First-principles data

GGA-PBEsol predicts that FeCu2Pt [P4/mmm] has a net magnetic moment of 0.87 μB per atom.
SCAN+rVV10 predicts that NbCoGa2 [P4/mmm] (uniaxial [100] strain of -3%, laterally clamped) has a net magnetic moment of 0.16 μB per atom.
MS-B86bl gives cobalt metaborate [C2/c] (remark: not the ground state) a net magnetic moment of 0.43 μB per atom.
HSE gives alpha-cobalt [P63/mmc] (under +3% shear between [1-100] and [0001]) (remark: doubtful: it relaxed to a cell whose proportions differ from the given one's by over 8%) a net magnetic moment of 2.14 μB per atom. In experiments on unstrained Co (hcp, P63/mmc), the saturation moment per atom is 1.71 μB.
GGA-PBEsol gives RuNi7 [Fm-3m] a net magnetic moment of 0.52 μB per atom.
PBEsol+SOC predicts that Ni2InF8 [C2/m] (remark: not the ground state) has a net magnetic moment of 0.29 μB per atom.
r²SCAN predicts that L21 TaCo2Al (-1.5% uniaxial strain parallel to [110]) has a net magnetic moment of 0.50 μB per atom. In the lab, unstrained TaCo2Al (Fm-3m) shows a saturation moment per atom of 0.375 μB.
GGA-PBEsol predicts that Cu2Sb-type manganese aluminum germanide (under 15 GPa pressure) has a net magnetic moment of 0.57 μB per atom. Measurements on MnAlGe (Cu2Sb type, P4/nmm) at ambient pressure find a saturation moment per atom of 0.567 μB.
HSE predicts that MnZn3Te4 [P-42m] (under biaxial strain of +1.6% in the (110) plane, other dimensions fixed) has a net magnetic moment of 0.00 μB per atom.
HSE gives VAu2 [Cmcm] a net magnetic moment of 0.00 μB per atom.
LDA gives FeSb2 [I4/mcm] a net magnetic moment of 0.72 μB per atom.
vdW-DF-cx predicts that Rb4RuO4 [C2/m] has a net magnetic moment of 0.22 μB per atom.
r2SCAN+rVV10 predicts that Ti3V2CrN6 [C2/m] has a net magnetic moment of 0.38 μB per atom.
r²SCAN predicts that Hf2CrMn3 [R-3m] (+0.75% uniaxial strain along [1-100]) (remark: doubtful) has a net magnetic moment of 0.59 μB per atom.
LDA predicts that CuNi2Co3 [P4/mmm] (with the lattice vectors of PtNi2Co3) has a net magnetic moment of 1.06 μB per atom.
HSE gives FeIr2Rh [I-4m2] (under 4 GPa pressure) a net magnetic moment of 0.99 μB per atom.